DFT results

spinel GeFe2O4 was studied in PBEsol, where its density of states within about 0.4 eV of the Fermi energy equals 0.486 states/eV per atom, its spin polarization near EF equals -98.64 % and its maximum local spin moment equals 3.573 μB. As measured, GeFe2O4 (Fd-3m) has an ordered moment of 3 μB (for Fe, give or take 0.1, in a non-coplanar order with six propagation vectors, by neutron diffraction, on a single crystal).

trigonal Pt4S4Se3Te [P3m1, No. 156] (lattice fixed to that of Mo4S4Se3Te) was studied in LDA, where its density of states within about 0.4 eV of the Fermi energy equals 0.616 states/eV per atom.

hexagonal HfV4C3 [P6_3/mmc, No. 194] (at 2.5 gigapascals) was studied in r2SCAN, where its density of states within about 0.4 eV of the Fermi energy equals 0.654 states/eV per atom.

Within PBEsol, trigonal Ta4TeSe7 [P3m1, No. 156] is found to have a density of states within about 0.4 eV of the Fermi energy of 0.663 states/eV per atom.

Within PBE, MnIrSi [Pnma] (on the lattice of MnCoSi) is found to have a density of states within about 0.4 eV of the Fermi energy of 0.652 states/eV per atom, a spin polarization near EF of -11.67 % and a maximum local spin moment of 2.452 μB.

Within PBEsol, rhombohedral WV6N7 [R-3, No. 148] is found to have a density of states within about 0.4 eV of the Fermi energy of 0.681 states/eV per atom.

TaHfW2N4 [Pmm2] (Pmm2 order with 67% unlike pairs) was studied in WC, where its density of states within about 0.4 eV of the Fermi energy equals 0.251 states/eV per atom.

orthorhombic NbMo3S8 [Imm2, No. 44] (under biaxial strain of +0.5% in the (001) plane) was studied in PBE (remark: doubtful), where its density of states within about 0.4 eV of the Fermi energy equals 0.237 states/eV per atom.

Within PBEsol, W2MoS6O3 [Cmmm] (at 3 GPa) is found to have a density of states within about 0.4 eV of the Fermi energy of 0.301 states/eV per atom.

orthorhombic RhCo11 [Pmm2, No. 25] was studied in PBEsol, where its density of states within about 0.4 eV of the Fermi energy equals 1.061 states/eV per atom, its spin polarization near EF equals -36.02 % and its maximum local spin moment equals 1.666 μB.

tetragonal FeGa2Te4 [P-42m, No. 111] was studied in PW91, where its density of states within about 0.4 eV of the Fermi energy equals 0.380 states/eV per atom and its maximum local spin moment equals 2.943 μB.

Within PBE, orthorhombic W5SnSi9 [Fmm2, No. 42] is found to have a density of states within about 0.4 eV of the Fermi energy of 0.152 states/eV per atom.

hexagonal Ag9InSn2 [P-6m2, No. 187] (under biaxial strain of +2.4% in the (11-20) plane) was studied in PBE, where its density of states within about 0.4 eV of the Fermi energy equals 0.317 states/eV per atom, its total energy per atom referenced to zero strain equals 4.501 meV per atom and its mean in-plane normal stress in the tension-positive convention equals 1.796 GPa.

Within PBEsol, tetragonal FePt3 [P4/mmm, No. 123] ((001) plane strained biaxially by +2.25%, remaining dimensions unchanged) is found to have a density of states within about 0.4 eV of the Fermi energy of 0.962 states/eV per atom, a maximum local spin moment of 3.256 μB, a total energy per atom referenced to zero strain of 23.06 meV per atom and a mean in-plane normal stress in the tension-positive convention of 10.88 GPa. In the lab, unstrained FePt3 (Cu3Au type, Pm-3m) shows an ordered moment of 3.3 μB (for Fe, atomically ordered, neutron diffraction).

Within vdW-DF-cx, trigonal VReS4 [P-3m1, No. 164] (at 0.5 gigapascals) is found to have a density of states within about 0.4 eV of the Fermi energy of 0.736 states/eV per atom, a spin polarization near EF of -3.92 % and a maximum local spin moment of 0.424 μB.

trigonal TaNbN2 [P321, No. 150] (-0.75% uniaxial strain parallel to [1-100]) was studied in PBE, where its density of states within about 0.4 eV of the Fermi energy equals 0.116 states/eV per atom.

tetragonal ZrV2H4 [I4_1/a, No. 88] (under biaxial strain of +3.6% in the (110) plane) was studied in PBE, where its density of states within about 0.4 eV of the Fermi energy equals 0.538 states/eV per atom, its total energy per atom referenced to zero strain equals 15.88 meV per atom and its mean in-plane normal stress in the tension-positive convention equals 8.361 GPa.

Within PBE+D3(BJ), trigonal SnTiNb2S8 [P3m1, No. 156] is found to have a density of states within about 0.4 eV of the Fermi energy of 0.355 states/eV per atom.

Within PBEsol, orthorhombic Mg2Cu2SiGeO8 [Imm2, No. 44] ((100) plane strained biaxially by +3.6%, remaining dimensions unchanged) is found to have a density of states within about 0.4 eV of the Fermi energy of 0.330 states/eV per atom, a spin polarization near EF of -71.88 %, a maximum local spin moment of 0.575 μB and a mean in-plane normal stress in the tension-positive convention of 12.84 GPa.

orthorhombic WV2ReS8 [Pmm2, No. 25] (lattice fixed to that of WMo2ReS8) was studied in r2SCAN+D3(BJ), where its density of states within about 0.4 eV of the Fermi energy equals 0.260 states/eV per atom.

Within LDA, hexagonal HfCo6Si2Ge4 [P-6m2, No. 187] is found to have a density of states within about 0.4 eV of the Fermi energy of 0.647 states/eV per atom.

Within r2SCAN, orthorhombic ZrMnSi [Pnma, No. 62] (FM spin arrangement) is found to have a density of states within about 0.4 eV of the Fermi energy of 0.521 states/eV per atom, a spin polarization near EF of -34.87 % and a maximum local spin moment of 3.101 μB.

orthorhombic FeMnPtNi [Pmmm, No. 47] (under biaxial strain of +2% in the (001) plane) was studied in PBE, where its density of states within about 0.4 eV of the Fermi energy equals 0.806 states/eV per atom and its maximum local spin moment equals 3.591 μB.

tetragonal Mn2PdZn [P4/mmm, No. 123] was studied in PBEsol, where its density of states within about 0.4 eV of the Fermi energy equals 0.822 states/eV per atom and its maximum local spin moment equals 3.382 μB.

Within AM05, monoclinic Ti2PtNiSi2 [P2_1/m, No. 11] (+3.38% [100]/[010] shear strain) (remark: doubtful: the average over energy may be far from the value at the Fermi level itself, and can even change the other way) is found to have a density of states within about 0.4 eV of the Fermi energy of 0.511 states/eV per atom.

Within LDA, trigonal SnSTe [P3m1, No. 156] is found to have a density of states within about 0.4 eV of the Fermi energy of 0.424 states/eV per atom.

Within LDA (VWN), tetragonal Ti3TaNb4Ru8 [P4mm, No. 99] (at 8 gigapascals) is found to have a density of states within about 0.4 eV of the Fermi energy of 0.760 states/eV per atom.

Within r2SCAN, orthorhombic NaNb2O5 [Cmmm, No. 65] is found to have a density of states within about 0.4 eV of the Fermi energy of 0.189 states/eV per atom.

hexagonal W2MoReS8 [P-6m2, No. 187] (+1.5% [1-100]/[0001] shear strain) was studied in GFN1-xTB (tight binding) (remark: doubtful: it relaxed to a cell whose proportions differ from the given one's by over 8%), where its density of states within about 0.4 eV of the Fermi energy equals 0.207 states/eV per atom, its total energy per atom referenced to zero strain equals 0.104 meV per atom and its σ_shear equals 0.128 GPa.

Within PBE, trigonal TaNbC [P3m1, No. 156] is found to have a density of states within about 0.4 eV of the Fermi energy of 0.375 states/eV per atom.

AuNiS2 [R-3m] was studied in PW91, where its density of states within about 0.4 eV of the Fermi energy equals 0.573 states/eV per atom.

Within PBE, monoclinic VW3Ge2Si6 [Cm, No. 8] (under biaxial strain of +2% in the (100) plane) is found to have a density of states within about 0.4 eV of the Fermi energy of 0.268 states/eV per atom.